DFT results

Crystal	Space group	Case	Functional	Result	observed
cubic antiperovskite Ba3SnO	-	-	r2SCAN+rVV10	magnetic moment per atom 0.00 μ_B/atom	-
Mn2CoAl	F-43m	-	r2SCAN	largest atomic magnetic moment 3.37 μ_B; spontaneous magnetization 0.46 T; Fermi-level spin polarization magnitude 71 %; energy change from FM to the most stable non-FM ordering -109 meV per magnetic atom	saturation moment per atom 0.4825 μB (polycrystal, spontaneous magnetisation from isotherms at 2 K up to 10 T)
RuAsTe	P21/c	-	Boltzmann equation in r2SCAN+rVV10	off-diagonal share of the lattice thermal conductivity at 300 K from r2SCAN Boltzmann transport 0.46 %; r2SCAN Boltzmann-transport lattice thermal conductivity anisotropy (highest/lowest direction) at 300 K 1.17; smallest principal value of the lattice thermal conductivity tensor at 300 K from the Boltzmann transport equation with r²SCAN 22.07 W m-1 K-1; ⟨Γ/ω⟩ (phonon BTE, r2SCAN, 300 K) 0.19 %; direction-averaged lattice contribution to the thermal conductivity at 300 K from Boltzmann transport theory at the r2SCAN level 24.23 W m-1 K-1	-
Fe3Co7	C2/m	-	r2SCAN	shear elastic modulus 109 GPa; Young's modulus of elasticity 277 GPa	-
Cu2HgO4	I41/a	-	r2SCAN	e-ph coupling parameter for 0.05 excess electrons per atom using the r²SCAN functional 0.136; ω_log (r2SCAN, electron doping of 0.05 e/atom) 29.0 meV; anisotropic Tc at a doping of 0.05 electrons per atom (r2SCAN) 0.0 K; SC transition temperature (r2SCAN, electron-doped, 0.05 e⁻/atom) 0.0 K	-
Sr2Sn	Pnma	-	r2SCAN+rVV10	aa component of the lattice thermal conductivity tensor at 300 K (BTE with r2SCAN force constants) 1.13 W m-1 K-1; κph(300 K) parallel to b from the Peierls–Boltzmann equation at the r²SCAN level 1.21 W m-1 K-1; κL,c(300 K) from DFT (r2SCAN) + phonon BTE 1.18 W m-1 K-1; mean free path above which phonons carry half of the heat at 300 K (Boltzmann transport, r²SCAN) 12.0 nm; Tr(κL)/3 of the isotopically pure material at 300 K (BTE, r2SCAN functional) 1.18 W m-1 K-1; 4-phonon to total scattering rate ratio for heat-carrying modes (phonon BTE, r2SCAN, 300 K) 8.2 %	-
Ba3(AsO4)2	R-3m	temperature: 300	Boltzmann equation in PET-MAD, on a structure that the potential relaxed and DFT didn't	wave-like tunneling fraction of κL at 300 K from the Boltzmann transport equation with a machine learning potential 16.43 %; Γ_4ph/Γ_total of heat-carrying modes (300 K, BTE, ML potential) 21.0 %; κ-weighted median phonon MFP (MLIP, BTE, 300 K) 6.9 nm; lattice contribution to the a-axis thermal conductivity at 300 K (MLFF + BTE) 1.50 W m-1 K-1; lattice thermal conductivity κb at 300 K from BTE calculations with an ML potential 1.50 W m-1 K-1; c-axis κ_lat at 300 K from Boltzmann transport with a machine-learned force field 2.07 W m-1 K-1	-
CdI2-type GeI2	-	-	r2SCAN+rVV10	E_form -0.31 eV/atom	formation enthalpy -77.83 kJ/mol (powder, 298 K, solution calorimetry)